We ran r2SCAN on PrNi2Ge2 (I4/mmm) and found that its formation energy is -0.71 eV per atom. When MgI2 (P42/nmc) is calculated with r²SCAN+rVV10, the formation energy is -1.15 eV per atom. Experimentally, MgI2 (P-3m1) has a formation enthalpy of -86 kcal/mol, or -1.24 eV/atom (298 K). We ran vdW-DF-cx on TlGeCl7 (P-3) and found that its formation energy is -0.94 eV per atom. When Cs3Sr2Al10Ge2 (I4/mmm) is calculated with r²SCAN+rVV10, the formation energy is -0.22 eV per atom. When Y3Cu4Si4 (Immm) is calculated with r2SCAN, the formation energy is -0.68 eV per atom. When Ac2Ru (I4/mcm) is calculated with PBE, the formation energy is -0.03 eV per atom. We ran r2SCAN on YRu2Si2 (I4/mmm) and found that its formation energy is -0.97 eV per atom. We ran r2SCAN on ordered Hf0.5Ti0.5N (P63/mmc) and found that its formation energy is -1.88 eV per atom. When CsCl-type TiOs is calculated with r2SCAN, the formation energy is -0.81 eV per atom. When PdTl2 (I4/mcm) is calculated with r²SCAN+rVV10, the formation energy is -0.18 eV per atom. We ran r2SCAN on NpO3 (P4/mmm) and found that its formation energy is -2.72 eV per atom. When LaRhPb (P-62m) is calculated with r2SCAN, the formation energy is -0.77 eV per atom. We ran r²SCAN+rVV10 on CsPaO3 (R-3) and found that its formation energy is -3.29 eV per atom. We ran PBE on TlCu2Se2 (I4/mmm) and found that its formation energy is -0.25 eV per atom. As measured, TlCu2Se2 (I4/mmm) has a formation enthalpy of -118.6 kJ/mol (298 K, EMF of cells with a Cu+ solid electrolyte). When Mg2CdF6 (P-31m) is calculated with r2SCAN, the formation energy is -3.36 eV per atom. We ran r2SCAN on Sc3MoIr2Si3 (Amm2) and found that its formation energy is -0.96 eV per atom. We ran PBEsol on Th2ZrRh3Sn3 (Amm2) and found that its formation energy is -0.85 eV per atom. We ran r²SCAN+U on CrVO5 (Pmn21) and found that its formation energy is -2.00 eV per atom. When MgPoO3 (Pnma) is calculated with r2SCAN, the formation energy is -1.85 eV per atom. When La4Ni2ZnSn (I4/mcm) is calculated with r2SCAN, the formation energy is -0.44 eV per atom. We ran r2SCAN on LaPrMg4 (P4/nmm) and found that its formation energy is -0.13 eV per atom. We ran PBE on CsLa6Bi3 (I4/mmm) and found that its formation energy is -0.62 eV per atom. When InAlS3 (P61) is calculated with HSE06, the formation energy is -0.96 eV per atom. We ran r²SCAN+rVV10 on LaZnSb2 (P4/nmm) and found that its formation energy is -0.77 eV per atom. When BaYb4Si5 (Cmcm) (NSP calculation) is calculated with r²SCAN+rVV10, the formation energy is -0.69 eV per atom. When Rb2SiCl6 (Fm-3m) is calculated with r²SCAN+rVV10, the formation energy is -1.86 eV per atom. When BaH2 (Pnma) is calculated with r2SCAN, the formation energy is -0.64 eV per atom. As measured, it has a formation enthalpy of -171.5 kJ/mol (orthorhombic, 298 K). We ran r²SCAN+rVV10 on LuHfPt2 (Pmmn) and found that its formation energy is -1.26 eV per atom. When SrNiN (P42/mmc) is calculated with r2SCAN, the formation energy is -0.64 eV per atom. When Cs6S11 (Cm) is calculated with r²SCAN+rVV10, the formation energy is -0.89 eV per atom. We ran r2SCAN on ReAlSi (Pnma) and found that its formation energy is -0.48 eV per atom. When ordered AlSe0.5S0.5 (P2/m) is calculated with r²SCAN+D4, the formation energy is -0.90 eV per atom.